{"compound": "CoC4H2O4·3H2O", "space_group": "P-1, No. 2", "observed": "volume 9.49 Å³/atom (167 K, diffraction)", "method": "r²SCAN+U+rVV10", "volume [Å3/atom]": 9}
{"compound": "Ca3P2 (0001) surface", "space_group": "P-3m1, No. 164", "method": "r2SCAN", "VBM depth below vacuum [eV]": 3.0}
{"compound": "Y3Cu2", "space_group": "P4/mbm", "method": "r2SCAN", "first-step gravimetric H2 capacity [%]": 0.51}
{"compound": "SbSeZr", "space_group": "Immm, No. 71", "method": "HSE06+D3", "computed energy gap [eV]": 0.0}
{"compound": "Hf3MoN4", "space_group": "Pm-3m, No. 221", "method": "r2SCAN", "volume [Å3/atom]": 11}
{"compound": "LiNi2O4", "space_group": "P4_332, No. 212", "method": "r²SCAN+U", "volume [Å3/atom]": 9}
{"compound": "AgCd2AlTe4", "space_group": "I-42m", "method": "r2SCAN", "shear modulus μ [GPa]": 15, "tensile modulus [GPa]": 41}
{"compound": "GdLa3O", "space_group": "P4/mmm, No. 123", "method": "r2SCAN", "volume [Å3/atom]": 28}
{"compound": "AlBiS2", "space_group": "P2/c, No. 13", "method": "r2SCAN", "volume [Å3/atom]": 22}
{"compound": "Cu5O2(AsO4)2", "space_group": "P-1", "method": "HSE06", "computed energy gap [eV]": 3.3}
{"compound": "LiO2Ta", "space_group": "P6_3/mmc, No. 194", "method": "r2SCAN", "shear modulus μ [GPa]": 118, "tensile modulus [GPa]": 290}
{"compound": "wolframite-type MnMoO4", "space_group": "P2/c, No. 13", "method": "PBEsol+DMFT at 600 K, paramagnetic", "max. local √⟨m_z²⟩ (DMFT) [μB]": 4.80, "maximum persistent local magnetic moment along one axis in the paramagnetic state (DMFT) [μB]": 4.78, "computed energy gap of the paramagnetic state from dynamical mean-field theory [eV]": 2.19}